Calculated properties

According to DFT-HSE06, Na4CrPtF12 (space group No. 166) has a max. atomic spin moment m_s of 1.644 Bohr magnetons.
According to DFT-PBEsol, α-PbO2-type tin dioxide (space group No. 60) has a computed energy band gap of 1.21 eV. Experimentally, SnO2 (Pbcn) has a band gap of 3.74 eV (film, optical transmission).
At the DFT-PBE level, Zr2SnSiO8 (space group Pmmm) shows a computed energy band gap of 1.71 eV.
At the HSE06@PBE level, rock-salt sodium chloride shows a computed energy band gap of 6.28 eV. When it is measured, the band gap is 8.5 eV (NaCl structure, approximate value).
At the DFT-PBE level, SrCu2O2 (space group No. 141) (+2% biaxial strain in the (001) plane) shows a lattice constant a of 5.655 angstrom, a lattice constant c of 9.750 angstrom, a volumetric mass density of 5.255 g/cm³, a ⟨d_NN⟩ of 1.980 angstrom, a shortest center-to-vertex distance in the Cu coordination polyhedron of 1.865 angstrom and a longest Cu bond length in the first coordination shell of 1.865 angstrom. Experimentally, unstrained SrCu2O2 (I41/amd) has a = 5.469, c = 9.826 Å (powder) and a density of 5.54 g/cm³ (single crystal, X-ray density, X-ray diffraction).
At the DFT-PBE level, CdZnSSe (space group No. 156) shows a Voigt–Reuss–Hill shear modulus of 20.05 GPa, an isotropic Young's modulus in the Voigt–Reuss–Hill (VRH) scheme of 53.35 GPa, a second-order elastic constant C11 of 75.88 GPa, a second-order elastic constant C12 of 39.13 GPa and a second-order elastic constant C13 of 35.16 GPa.
At the DFT-PBEsol level, La2ScAlO6 (space group No. 148) (+1% uniaxial strain along [1-100], other dimensions held) shows an average electron effective mass of 1.12 m_e.
According to DFT-PBEsol, TiGe (space group No. 164) has an average volume per atom of 19.8 A^3/atom.
According to DFT-PBEsol, δ-dinickel silicide has an average DOS within approximately ±0.4 eV of the Fermi level of 0.414 states/eV per atom.
At the EAM (force field) level, Co5AgCu2 (space group No. 6) (+0.8% biaxial strain in the (100) plane) shows an average volume per atom of 12.3 A^3/atom.
According to DFT (LDA), Pb3SnSeTe3 (space group No. 123) (-0.5% uniaxial strain along [110]) has a strain energy of 0.343 meV per atom and a stress along the uniaxial loading direction (positive for tension) of -0.730 GPa.
According to PBE+U, Sc2Cr4O9 (space group No. 55) has a computed gap between occupied and unoccupied bands at the sampled k-points (may overestimate the band gap, reported as 0 below 0.1 eV) of 1.93 eV.
According to DFT (LDA), rock-salt magnesium sulfide (space group No. 225) (+2% biaxial strain in the (001) plane) has a reciprocal of the direction-averaged inverse hole effective mass of 0.474 m_e, a strain energy of 7.189 meV per atom and an average in-plane stress (tensile positive) of 3.258 GPa.
According to MEAM (force field), Co6Pd (space group P-3m1) (+0.75% biaxial strain in the (0001) plane) has an average volume per atom of 11.8 A^3/atom.
At the DFT-PBE level, a two-dimensional crystal of WReTe4 shows a WF of 4.32 eV.
At the DFT (LDA) level, a two-dimensional crystal of VNbSe4 (on the lattice of VNbS4) shows an average DOS within approximately ±0.2 eV of the Fermi level of 1.064 states/eV per atom.
According to DFT-PBE, B20 CoGe (space group P213) has an average volume per atom of 12.5 A^3/atom.
According to DFT-PBEsol, tantalum pentoxide (space group No. 59) (-1.5% uniaxial strain along [001]) has an average electron effective mass of 0.40 m_e.
According to PET-OMat-S (machine-learned potential), Co2Ni2Cu (space group R-3m) (+3% biaxial strain in the (0001) plane) has an average volume per atom of 11.5 A^3/atom.
At the vdW-DF2 level, TiMoRu3Co3 (space group No. 99) shows an average volume per atom of 13.9 A^3/atom.
According to DFT (LDA), GaBNP (space group P-6m2) has a formation energy from the elements of -0.19 eV atom⁻¹.
According to DFT-PBE, Ga3AlP4 (space group No. 160) (at 4.5 GPa) has a reciprocal of the direction-averaged inverse hole effective mass of 0.277 m_e.
According to DFT (LDA), rhombohedral Pb3P2O8 (+2% biaxial strain in the (11-20) plane) has an average electron effective mass of 0.52 m_e.
At the r2SCANh level, CuAgB2H8 (space group No. 156) shows a computed energy band gap of 3.67 eV.